First-principles data

Formula, Symmetry, Case, Method, Remark, Electron work function [eV], experimental value
Pt2Si (10-10) surface, #189, 11.2-Å-thick slab, DFT-PBEsol, -, 5.21, Pt2Si (I4/mmm): work function = 5.17 eV (photoemission in ultrahigh vacuum)
GeGaSbTe4, -, "Sn on the Ge site in a sheet, substitution level 1/4", DFT-PBE, doubtful, 4.75, -
CaN2 (100) surface, #139, 7.1-Å-thick slab, DFT-r2SCAN, -, 2.43, -
Co3Ta (0001) surface, #166, 10.3-Å-thick slab, DFT-r2SCAN, -, 4.86, -
Rh, -, "(111) film, about 11 Å thick, with Au for the outermost Rh", DFT (LDA), -, 5.57, -
rock-salt InP, Fm-3m, "(110) surface, 9.8 Å film", DFT-r2SCAN, -, 4.74, InP (F-43m): work function = 4.65 eV ((110) face)
ZrBrCl (100) surface, #129, 11.6-Å-thick slab, PW91, -, 3.86, -
rocksalt AlN (110) surface, -, 4.3-Å-thick slab, DFT-PBEsol, -, 4.42, AlN (P63mc): work function = 4.7 eV
TiYSi (100) surface, #129, 4.0-Å-thick slab, BLYP, -, 1.99, -
CoFe3, -, "(010)-oriented film, t_film ≈ 8 Å, surface ∥ parent {110}_cubic", DFT-PBE, -, 4.83, -
Al3La, -, "(0001)-oriented film, around 9 Å in thickness", DFT-HSE06, doubtful: this k-mesh is coarse for a metal, 3.02, -
HfZr2Se6, -, "As substituting for Se in a sheet, 1 in 24", DFT-PBEsol, -, 5.68, -
CGeSi4 (010) surface, #44, 7.2-Å-thick slab, rev-vdW-DF2, -, 4.95, -
MoWN (110) surface, #10, 7.4-Å-thick slab, DFT-r2SCAN, -, 4.02, -
IrLaSi3 (100) surface, #107, 6.4-Å-thick slab, DFT-PBE, -, 4.12, -
MoTiN2 (10-10) surface, #164, 4.9-Å-thick slab, DFT (LDA), -, 4.61, -